formula & space group & system & functional & remark & E_f [eV atom⁻¹] & measured \\
\hline
orthorhombic YNiAl2 & #65 & - & DFT (r2SCAN) & - & -0.6 & - \\
tetragonal VNi & #129 & - & PET-OMat-S (machine-learned potential) & - & -0.2 & - \\
rhombohedral GeBiGaTe4 & #160 & nanosheet, 1 monolayer & DFT (LDA) & doubtful: it includes the strain energy of another functional's geometry & -0.1 & - \\
monoclinic Sc3Sb2Te & #12 & - & r2SCAN-L & doubtful: it includes the strain energy of another functional's geometry & -1.1 & - \\
FeSi-type PdGa & - & - & DFT (r2SCAN) & - & -0.7 & formation enthalpy = -143.2 kJ/mol (powder, direct synthesis calorimetry) \\
LaRhP & I41md & - & DFT-PBEsol & - & -1.3 & - \\
Ir2Co3 & I4/mmm & - & hybrid DFT (HSE06) & doubtful: it includes the strain energy of another functional's geometry & 0.0 & - \\
monoclinic Sc2Al3Ge2 & #12 & - & BEEF-vdW & - & -0.5 & - \\
BaSrAg2Au2Sn2Se8 & P2 & - & rev-vdW-DF2 & doubtful: it includes the strain energy of another functional's geometry & -0.7 & - \\
monoclinic BaMgAu2Cd & #5 & - & DFT (r2SCAN) & - & -0.6 & - \\
orthorhombic Li2TlAsSe2S2 & #42 & - & DFT (LDA) & - & -0.7 & - \\
YBi3O4Se2 & Amm2 & - & SevenNet-l3i5 (machine-learned potential) & - & -1.5 & - \\
tetragonal Ca2Zn7Ga & #115 & - & DFT (LDA) & - & -0.3 & - \\
orthorhombic Ta3MoAsP3 & #38 & - & hybrid DFT (HSE06) & - & -0.9 & - \\
orthorhombic Cs2AsPS6 & #44 & - & MS2 & - & -0.7 & - \\
tetragonal Sr4IrPt3Si4 & #121 & - & optPBE-vdW & doubtful: it includes the strain energy of another functional's geometry & -0.7 & - \\
tetragonal LaSc5Al4 & #123 & - & PET-OMAD-S (machine-learned potential) & - & -0.4 & - \\
AlSiO3 & P-31m & - & DFT (LDA) & - & -3.1 & - \\
cubic Sc6In2N & #225 & - & r2SCAN-L & doubtful: it includes the strain energy of another functional's geometry & -0.8 & - \\
Cu4Mg2SiGeSe7S & Pm & - & SCAN & doubtful: it includes the strain energy of another functional's geometry & -0.6 & - \\
Ag2CdSiSSe3 & Cm & - & DFT-PBEsol & - & -0.4 & - \\
monoclinic Co2ZrTi2Ge4 & #12 & - & DFT-PBEsol & - & -0.6 & - \\
orthorhombic Ti3MoGa2 & #65 & - & DFT (r2SCAN) & - & -0.5 & - \\
HfWO4 & C2/m & - & DFT-PBEsol & - & -2.6 & - \\
tetragonal TaNb2Si2 & #127 & - & SOGGA & doubtful: it includes the strain energy of another functional's geometry & -0.8 & - \\
hexagonal SrAuP & #187 & - & DFT (r2SCAN) & - & -1.0 & - \\
trigonal KNaPH & #156 & - & MACE-MPA-0 (machine-learned potential) & - & -0.4 & - \\
trigonal CaZn2Sb2 & #164 & - & PET-MAD-S 1.6 (machine-learned potential) & - & -0.6 & - \\
monoclinic Ag2AlTe3 & #9 & - & r2SCAN+SOC & doubtful: it includes the strain energy of another functional's geometry & -0.3 & - \\
trigonal CsNa2Bi & #164 & - & DFT (r2SCAN) & - & -0.5 & - \\
RbAuS2 & P4/mbm & - & r2SCAN+rVV10 & - & -0.8 & - \\
Co6AgIrAl8 & Pm-3m & - & r2SCAN-L & doubtful: it includes the strain energy of another functional's geometry & -0.5 & - \\